Computed values

PBEsol run on Ti3GeN2 (#194), (10-10) surface plane finished: surface energy σ = 1.71 J/m2
r²SCAN run on CoTi6As2 (#189) finished: shear modulus = 86 GPa, modulus of elasticity in tension = 216 GPa
r²SCAN run on Cs2Li2P2Se6 (C2/m) finished: crystal density = 3.60 g/cm3, energy above the lowest-energy combination of other phases = 15 meV per atom, cohesive energy = 3.13 eV per atom
r2SCAN+U run on Mn7Ba24GeO40 (#119) finished: crystal density = 5.85 g/cm3, energy above the lowest-energy combination of other phases = 45 meV per atom
r2SCAN+rVV10 run on ordered Mg0.4Cd0.2Zn0.4S (#8) finished: volume = 21.6 Å^3/atom
RPBE run on Sr4CuGa3 (Pmm2), (001) surface finished: DFT (RPBE) adsorption energy for H* = -0.24 eV, OH adsorption energy using the revised PBE functional of Hammer, Hansen and Nørskov = -1.53 eV, relative adsorption energy Ead(H) − Ead(OH) at the RPBE level = 1.29 eV
r2SCAN+rVV10 run on Cs2TeO4 (#62), (1 0 1) surface plane finished: surface energy σ = 0.31 J/m2
r²SCAN run on ZnRe4Ti5 (#166) finished: crystal density = 11.61 g/cm3, energy above the lowest-energy combination of other phases = 41 meV per atom, cohesive energy = 5.92 eV per atom, DOS at EF = 0.82 per eV per atom
PBEsol run on Ti5Si2Sb (I4/mcm), (001) surface finished: surface energy σ = 1.77 J/m2
HSE06 run on InBiTe (#62) finished: calculated minimum direct energy gap = 0.54 eV
r2SCAN+rVV10 run on In3Te2 (P4/nmm) finished: crystal density = 6.82 g/cm3, energy above the lowest-energy combination of other phases = 93 meV per atom, cohesive energy = 2.85 eV per atom, DOS at EF = 0.41 per eV per atom
HSE06 run on 4H-ZnS (#186) finished: calculated minimum direct energy gap = 3.46 eV; vs experiment: band gap 3.85 eV (4H)
r2SCAN+U+rVV10 run on MnGdO3 (#62) finished: volume = 11.5 Å^3/atom; vs experiment: volume 11.59 Å³/atom (diffraction)
r²SCAN run on Tl3Te2 (#164), (01-11) surface plane finished: WF = 4.73 eV
r²SCAN run on Ir2Sr2O7 (#227), (1 1 1) surface plane (remark: on the second side of (111), with the saddle 0.20 eV below the gas) finished: r2SCAN E_act for surface dissociation of CH4 (gas-phase initial state) = 0.00 eV
r²SCAN run on delafossite AlAuO2 (#166) finished: calculated minimum direct energy gap = 2.25 eV
r²SCAN run on ordered AgGaTe0.5Se1.5 (#5) finished: compression modulus = 54 GPa
r2SCAN (on a learned potential's structures, which DFT didn't relax again where its forces were small, with any size correction from that potential's own relaxations) run on PrAsO4 (I41/a), ion: Cu, by: interstitial, directions: 1 finished: lowest energy barrier for long-range migration of interstitial Cu = 1.188 eV
an optimally tuned hybrid with spin-orbit coupling run on AgAsO3 (#148) finished: calculated Eg = 3.59 eV
an optimally tuned hybrid (PBE-based) run on Mo3Sc2O12 (#60) finished: tuned SR EXX fraction = 25.3 %, Wannier function spread (tuning orbital) = 1.06 Å²
r²SCAN run on In6PdSr2 (#164), (21-30) surface plane finished: WF = 3.37 eV
r2SCAN+rVV10 run on Ruddlesden-Popper Zn2K3F7, (0 0 1) surface plane finished: EA (semi-local DFT) = 0.72 eV, IE (semilocal DFT) = 5.60 eV
HSE06 run on MgAg2SiTe4 (#82) finished: ΔEf = -0.40 eV per atom
PBEsol run on Zr5GaSn3 (P63/mcm) finished: magnetic moment = 0.00 Bohr magnetons per atom
an independent-particle absorption spectrum (r2SCAN, shifted to HSE06's gap) run on BiKO2 (#15), gap: HSE06, wavelength: 589, thickness: 500 finished: calculated blueshift of the optical absorption onset from the electronic band gap = 0.78 eV, real part of the complex refractive index at 589 nm = 2.06, birefringence at a wavelength of 589 nm = 0.193
r2SCAN+rVV10 run on DySCl (#14) (remark: 4f moments left out) finished: magnetic moment = 0.00 Bohr magnetons per atom
r²SCAN run on SmNa3Cl6 (#146) finished: volume = 26.6 Å^3/atom
r²SCAN run on SrP (#189), (11-20) surface plane finished: surface energy σ = 0.74 J/m2
r²SCAN run on Pt2YLi3 (#164) finished: calculated Eg = 0.00 eV
r²SCAN run on ordered Cd0.5Zn0.5Te0.25Se0.75 (#5), (1 0 1) surface plane finished: surface energy σ = 0.35 J/m2
r²SCAN run on ordered Hf1.5Zr0.5N (#6), (1 1 -1) surface plane finished: surface energy σ = 2.14 J/m2
r²SCAN run on Zr4O (#148) finished: magnetic moment = 0.00 Bohr magnetons per atom